First-principles data

When KAuICl (R3m) is calculated with WC, the volume is 45 A^3/atom.
When SnSb2Te4 (R-3m) (+2.4% biaxial strain in the (0001) plane) is calculated with rVV10, the volume is 35 A^3/atom. Experiment gives unstrained SnSb2Te4 (R-3m) a volume of 31.94 Å³/atom (diffraction).
We ran PBEsol on monoclinic NiWO4 (-0.75% biaxial strain in the (010) plane) (remark: not the ground state) and found that its largest local magnetic moment (spin contribution) is 1.523 μ_B, its E_strain is 1.060 meV atom⁻¹ and its direction-averaged in-plane stress σip (positive for tension) is -2.174 GPa. In experiments on NiWO4 (P2/c), the ordered moment is 2.25 μB (for Ni, by neutron diffraction, on a single crystal).
When Ba2MnZn2As2O2 (I4/mmm) is calculated with r²SCAN+SOC, the total magnetic moment per atom is 0.5 μB per atom.
When Pd4Ag4AlGa (Cmmm) is calculated with HSE06, the heat of formation is -0.5 eV per atom.
We ran HSE06 on Ca2CoZnO2Se2 (P3m1) (remark: not the ground state) and found that its volume is 19 A^3/atom.
When InCl (Cmcm) is calculated with r²SCAN+rVV10, the cell parameter a is 4.186 Å, the unit cell dimension b is 12.12 Å, the unit-cell parameter c is 4.440 Å, the crystal density is 4.432 g cm⁻³ and the mean nearest-neighbor separation is 2.817 Å. In experiments on it, the density is 4.18 g/cm³ (red form).
We ran PBE0-1/3 on ordered Na2.5Li0.5Sb (P4/mmm) (remark: doubtful: it includes the strain energy of another functional's geometry) and found that its mixing energy relative to Li3Sb and Na3Sb in the Fm-3m structure is 61.14 meV atom⁻¹.